Task: estimate the HSE06+D3(BJ) result for an isolated sheet of RhNi3Se8 (space group P-3m1, trigonal) (1 monolayer).
Answer: calculated energy band gap 0.0 eV

Q: What does HSE06 give for the (100) surface of beta-BiFeO3 (11.1 Å slab) (remark: not the ground state; doubtful: the result may have an error that comes from the set-up or the analysis)?
A: The maximum site-projected spin moment is 4.181 Bohr magnetons.

Q: What does MACE-MPA-0+D3(BJ) (machine-learned potential) give for Mo2S2SeTe (space group Cm, monoclinic)?
A: The modulus of rigidity (Hill average) is 30.79 GPa, the E_Hill is 77.60 GPa and the polycrystalline Poisson's ratio ν (Hill average) is 0.260.

Q: What does r2SCAN+SOC give for a substitutional selenium impurity at the tellurium site (Se_Te) in Th3P4-type La3Te4 (1 in every 16 substituted) (remark: doubtful: it includes the strain energy of another functional's geometry)?
A: The substitution energy is -0.6 eV.

Q: What does MVS give for the (001) surface of Ca2SiO4 (space group C2/c, monoclinic) (14.9 Å slab)?
A: The electron affinity χ is 1.8 eV.

Q: What does PBEsol give for the neutral nitrogen interstitial (N_i) in Mg15Bi (space group P-6m2, hexagonal) (bismuth-rich, 32 atoms/cell)?
A: The defect formation enthalpy ΔHf is -1.7 eV.

Task: estimate the PBEsol result for the (100) surface of ZnTe (space group P42/mnm, tetragonal) (18.5 Å slab).
Answer: electron affinity χ 3.7 eV
In the lab, ZnTe (F-43m) shows an electron affinity of 3.53 eV.

Q: What does PBEsol give for GdPt2Ge2 (space group P4/nmm, tetragonal)?
A: The heat of formation is -0.9 eV/atom.

Task: estimate the LDA result for V6Pb2O (space group P-3m1, trigonal).
Answer: electronic density of states near the Fermi level (within about 0.4 eV) 0.799 states/eV per atom

Task: estimate the r2SCAN result for the (11-20) surface of Pt2NiCuAl6 (space group P3m1, trigonal) (8.3 Å slab).
Answer: electronic density of states near the Fermi level (within about 0.2 eV) 0.326 states/eV per atom

Q: What does PBEsol give for Fe2Sn13 (space group P-1, triclinic)?
A: The electronic density of states near the Fermi level (within about 0.4 eV) is 0.533 states/eV per atom, the modulus of rigidity (Hill average) is 19.01 GPa, the E_Hill is 51.61 GPa, the polycrystalline Poisson's ratio ν (Hill average) is 0.357, the longitudinal acoustic velocity (polycrystalline average) is 3.410 km s⁻¹ and the transverse acoustic velocity vT in polycrystalline form is 1.608 km s⁻¹.

Task: estimate the PBEsol result for Hf substituting for Nb in CsNbCl6 (space group R-3m) (1 in 4).
Answer: net μ_spin per cell 0.998 Bohr magnetons and maximum site-projected spin moment 0.100 Bohr magnetons